First-principles data

orthorhombic CdMg3S4 in Amm2 / PET-OMAD-S+D3(BJ) (machine-learned potential) / cell volume per atom: 23 Å^3/atom
monoclinic silicon(IV) oxide in C2 / rigid-ion Morse (force field) / cell volume per atom: 18 Å^3/atom [expt.: SiO2 (P3221): volume 13.03 Å³/atom (diffraction)]
hexagonal TaNbCo3Cu3 in P-6m2, ε_biax = -1.2% in the (11-20) plane / r2SCAN meta-GGA / cell volume per atom: 12 Å^3/atom
half-Heusler titanium cobalt antimonide in F-43m, ε_biax = -3% in the (111) plane / revPBE / cell volume per atom: 17 Å^3/atom
orthorhombic Mn2PtNi5 in Cmmm, +1% [100] uniaxial strain / DFT (PBEsol) / cell volume per atom: 11 Å^3/atom
cubic AuZn3 in Pm-3m / DFT (PBE) / cell volume per atom: 16 Å^3/atom [expt.: AuZn3 (Pm-3n): volume 15.43 Å³/atom (diffraction)]
rhombohedral HgMgSeTe in R3m / DFT (PBE) / cell volume per atom: 32 Å^3/atom
AuCu3-type ScIn3 / DFT (PBEsol) / cell volume per atom: 22 Å^3/atom [expt.: volume 22.18 Å³/atom (diffraction)]